According to revTPSS, BaPbTiSnO6 (space group Imm2) has a calculated band gap E_g of 2.6 eV.
According to r2SCAN, BiY₂Sb (space group #123) has an isotropic shear modulus μ (Hill approximation) of 38.41 GPa, an aggregate Young's modulus Y (VRH) of 95.24 GPa, a mixing energy relative to YBi and YSb in the Fm3̄m structure of 3.935 meV per atom, a Poisson's ratio ν_H in the Hill approximation of 0.240, a longitudinal wave speed c_L in a polycrystal of 4.041 km s⁻¹ and an isotropic aggregate V_S of 2.364 km s⁻¹.
According to r2SCAN, the (112̄0) surface of MgCdTe₂ (space group #156) (11.4 Å film) has an electron affinity χ of 3.4 eV.
At the PBE level, Mg at the Ga position in zinc-blende gallium(III) phosphide (12.5% Mg) shows a unit cell dimension a of 5.545 Å, an avg. dopant–NN distance (4 neighbors) of 2.464 Å and a relative change in volume per atom of 2.149 %.
At the PBE+D3(BJ) level, a neutral Te self-interstitial in Hf₂SSeTe₂ (space group #8) (36-atom cell, from the pure elements) shows a defect formation enthalpy ΔH_f of 2.0 eV.
At the PBE level, Cr at the Fe position (next to 6 Fe, 4 Ni and 2 Pt) in NiPtFe₂ (space group #10) (1 in 16) (remark: doubtful) shows an electronic density of states near the Fermi level (within about 0.4 eV) of 0.985 states/eV per atom, a degree of spin polarisation around E_F of -51.63 %, a total spin magnetic moment of the cell of 44.71 Bohr magnetons and a maximum spin magnetic moment on a single atom of 2.853 Bohr magnetons.
According to PBE, beta-Sn (space group I41/amd) has a calculated band gap E_g of 0.0 eV. When it is measured, the band gap is 0 eV (a metal, no gap).
According to PET-MAD-S 1.6 (machine-learned potential), neutral Si on the Ge site in GeSi₄C (space group #44) (30-atom cell, from the pure elements) has a defect formation enthalpy ΔH_f of -0.4 eV.